First-principles data

When Mg2NiCu3 [R-3m] (on the lattice of Mg2IrCu3) is calculated with LAK, the electronic density of states near the Fermi level (within about 0.2 eV) is 0.317 states/eV per atom. As measured, AlAs (F-43m) has a smallest direct gap of 2.9 eV (300 K). We ran HSE on aluminum arsenide (AlAs) [P4₂/mnm, #136] and found that its computed min. direct gap is 2.317 eV. When ordered Na₀.₅Li₀.₅GaS₂ [I4̄, #82] is calculated with r²SCAN, the softest optical mode frequency at q = 0 (negative if unstable) is 105.0 1/cm, the average high-frequency dielectric constant is 4.373, the polarization-averaged long-wavelength refractive index is 2.091 and the birefringence (n_e − n_o) is 0.032. When Cl (Cmce) is measured, the highest zone-centre phonon is 539 cm⁻¹ (Raman spectroscopy). When chlorine (Cl) [Cmce, #64] is calculated with PET-OMAD-S+D3(BJ) (machine-learned potential) (remark: doubtful: it relaxed to a cell whose proportions differ from the given one's by over 8%; without LO-TO splitting), the highest Γ-point phonon frequency is 467 1/cm. We ran TPSS on La₃AlO [Pm3̄m, #221] and found that its computed band gap is 0.0 eV. We ran BEEF-vdW on Rb2MoF4Br2 [I4/mmm] (remark: doubtful) and found that its hole eff. mass (directional harmonic avg.) is 3.100 m_e. When ordered Mg₀.₅Zn₁.₅Ni [P6/mmm, #191] is calculated with GGA-PBEsol, the volume per atom is 14 Å3/atom. When BaRhZn₂ [R3̄m, #166] is calculated with HSE03+SOC (remark: doubtful), the average electron speed at the Fermi level is 4.823 10⁵ m/s.